Computed values

formula  space group  case  theory  remark  result  measured
Cu₂CdGeS₂Te₂  Fmm2, orthorhombic  -  r²SCAN  without LO-TO splitting  highest optical phonon frequency at Γ 312 cm-1  -
NaAlVO₄  I4̄, tetragonal  -  LDA  -  density of states within about 0.2 eV of the Fermi energy 0.594 states/eV per atom; spin polarization around the Fermi energy 99.99 %; maximum atom-resolved spin moment 0.879 μ_B  -
chalcopyrite AgGaS2  I-42d  -0.75% uniaxial strain along [001]  PBEsol  doubtful  static εr 10.2  unstrained AgGaS2 (I-42d): static permittivity = 8.41 (average over crystal directions)
RbInSnBr₆  P312, trigonal  -  PBEsol  -  bulk elastic modulus 11 GPa  -
Mn₃Pb  P4mm, tetragonal  -  HSE06  -  ΔHf 0.10 eV atom⁻¹  -
CaIn2Cl4  C2/m  -  r²SCAN+rVV10  doubtful: two programs disagree under rVV10  unit-cell parameter a 12.97 Å  -
chalcopyrite AgAlSe₂  -  uniaxial strain ε = -2% along [100]  PBEsol  -  total energy per atom referenced to zero strain 1.043 meV atom⁻¹; uniaxial normal stress (compression negative) -0.678 GPa  -
ZnTiO3  Cmc21  +3% uniaxial strain along [010]  optB86b-vdW  -  atomic volume 10.8 Å³ per atom  -
LaLuO₃  Pnma, orthorhombic  biaxial ε∥ = +2%, (001) plane  r²SCAN  without LO-TO splitting  highest optical phonon frequency at Γ 614 cm-1  -
AgTaPt₂  Pmm2, orthorhombic  -  LDA  doubtful: it includes the strain energy of another functional's geometry  ΔHf -0.31 eV atom⁻¹  -
ZnInAl3  Cm  -  optB88-vdW  -  calculated bandgap 0.00 eV  -
Li₂In₂TeSe₃  C2, monoclinic  -  SCAN+rVV10  -  calculated bandgap 1.87 eV  -